Computed values

* Pb2Hf2Ge11O30(0001) surface (P-31m), against: GaN: DD-RSH-CAM, as a correction to r2SCAN+rVV10 (remark: about 1.6 eV less on a face of like energy) depth of the valence band maximum below the vacuum level from DD-RSH-CAM 11.78 eV, E_vac − E_CBM (DD-RSH-CAM) 8.01 eV
* cesium tin selenide CsSn7Se14 (P-3): r2SCAN+rVV10 ΔEf -0.50 eV/atom
* CsSc6NiIr5Al2Te2 (P-4m2): DFT-r2SCAN surface energy of the most stable facet and termination 0.26 J/m^2, work function Φ for the most stable facet and termination 1.20 eV
* manganese cobalt silicide Mn2Co5Si12 (P4/mmm): DFT-r2SCAN crystallographic density Dx 5.23 g cm⁻³, formation energy with respect to competing phases 42 meV per atom, crystal binding energy relative to isolated atoms 4.88 eV/atom, density of states at the Fermi level 0.26 per eV per atom
* lanthanum aluminum bromide LaAlBr6 (C2/c): an estimate of Ce³⁺'s light (r2SCAN+U ΔSCF and a learned potential's force constants) estimated Ce³⁺ Stokes shift 0.11 eV, estimated bandwidth of each component of the Ce³⁺ emission doublet at room temperature 128 meV
* magnesium titanium tantalum nitride Mg2Ti3Ta4N9 (R-3m): DFT-r2SCAN crystallographic density Dx 9.44 g cm⁻³, formation energy with respect to competing phases 161 meV per atom, crystal binding energy relative to isolated atoms 6.56 eV/atom, density of states at the Fermi level 0.26 per eV per atom
* Cs3Ca2Br2Cl5 (I4/mmm): r2SCAN+rVV10 elastic shear modulus 10 GPa, modulus of elasticity 26 GPa
* Tl2Cd3ZnO4(BO3)2(101) surface (Pbam): DFT-r2SCAN (remark: may be polar) surface energy 0.75 J/m^2
* Zn20Al19Sb3As20S18 (Cm), (010) surface: DFT-r2SCAN E_vac − E_VBM 5.51 eV
* sodium yttrium iridium silicide Na2YIr4Si4 (I4/mmm): DFT-r2SCAN atomic volume 17.8 Å^3/atom
* calcium tin sulfide CaSnS2 (R-3m): DFT-HSE06 theoretical band gap 1.79 eV
* magnesium metaniobate (I4_1/amd): DFT-HSE06 theoretical band gap 3.35 eV [experiment: MgNb2O6 (Pbcn): optical gap = 4.2 eV (single crystal, 15 K, optical absorption edge)]